First-principles data

At the GFN1-xTB (tight binding) level, Nb shows a cell volume per atom of 19.0 A^3/atom. In experiments on it, the volume is 18.56 Å³/atom (diffraction).
According to PET-OMAD-S (machine-learned potential), trigonal CdZn7S6Se2 (space group P3m1) has a cell volume per atom of 20.6 A^3/atom.
According to MACE-MPA-0 (machine-learned potential), cubic MnPd2Ga (space group Fm-3m) has a cell volume per atom of 15.0 A^3/atom.
At the DFT (LDA) level, cubic CoGe2 (space group Fm-3m) shows a frequency of the lowest Γ-point optical mode (negative values denote imaginary frequencies) of 180.6 cm^-1.
According to HSE06+D3, monoclinic TeSe2 (space group C2) has a frequency of the lowest Γ-point optical mode (negative values denote imaginary frequencies) of 95.46 cm^-1.
According to PET-OMAD-S (machine-learned potential), orthorhombic TiNb2WN4 (space group Pmm2) has an incompressibility of 300 GPa.
According to hybrid DFT (HSE06), hexagonal TaNi5 (space group P-62m) has a cell volume per atom of 11.5 A^3/atom.
At the HSE06+D3(BJ) level, VF5 (space group Cc) (at 1.5 GPa) (remark: without LO-TO splitting) shows a highest Γ-point phonon frequency of 875 cm^-1.
According to HSE12s, triclinic WV4 (space group P-1) has a calculated energy band gap of 0.00 eV.
According to MACE-MPA-0 (machine-learned potential), ZrAuIn (space group F-43m) has a frequency of the lowest Γ-point optical mode (negative values denote imaginary frequencies) of 129.9 cm^-1.
According to DFT (r2SCAN), Cd2Hg3Zn3Te8 (space group P3m1) (remark: without LO-TO splitting) has a highest Γ-point phonon frequency of 187 cm^-1.
According to r²SCAN+SOC, TiZnSb (space group P4/nmm) has a near-Fermi-level density of states (DOS, window half-width ≈ 0.2 eV) of 0.855 states/eV per atom.
According to DFT (r2SCAN), trigonal BaCu2GeS4 (space group P3121) (at 2 GPa) (remark: without LO-TO splitting) has a highest Γ-point phonon frequency of 402 cm^-1.
At the B1WC level, InGaZnO4 (space group R3m) (-3% biaxial strain in the (11-20) plane) shows a calculated Eg^dir of 2.750 eV. As measured, unstrained InGaZnO4 (R-3m) has a band gap of 3.5 eV (single crystal).
At the hybrid DFT (HSE06) level, hexagonal Mn3Pt (space group P63/mmc) (remark: doubtful: a missing or small moment may come from starting with too little spin, or none; without LO-TO splitting) shows a highest Γ-point phonon frequency of 342 cm^-1.
At the DFT (r2SCAN) level, hexagonal ZrVN2 (space group P-6) shows an electron-phonon resistivity at 300 K of 110.5 micro-ohm cm.
According to hybrid DFT (HSE06), rhombohedral Ag2Zn3Al (space group R-3m) has a cell volume per atom of 16.0 A^3/atom.
According to LAK, tetragonal Ti2WPd (space group P4/mmm) has a calculated energy band gap of 0.00 eV.
According to DFT (r2SCAN), MgHf3C (space group Pm-3m) has a cell volume per atom of 18.5 A^3/atom.
At the DFT (r2SCAN) level, perovskite KZnF3 (space group Pm-3m) shows a cell volume per atom of 13.3 A^3/atom. As measured, KZnF3 (Pm-3m) has a volume of 13.29 Å³/atom (diffraction).
At the PET-OMat-S (machine-learned potential) level, tetragonal NbCoPtSi2 (space group I-4m2) (remark: without LO-TO splitting) shows a highest Γ-point phonon frequency of 546 cm^-1.
According to DFT (r2SCAN), chalcopyrite AgInS2 (space group I-42d) (+1% uniaxial strain along [100]) has a strain energy of 0.191 meV per atom and a uniaxial normal stress (compression negative) of 0.253 GPa.
According to PET-OMAD-S (machine-learned potential), tetragonal BaMg2H6 (space group P4/mmm) (remark: without LO-TO splitting) has a highest Γ-point phonon frequency of 1749 cm^-1.
According to DD-RSH-CAM, GeS2 (space group Pna21) (on the lattice of SiS2) has a calculated Eg^dir of 4.009 eV.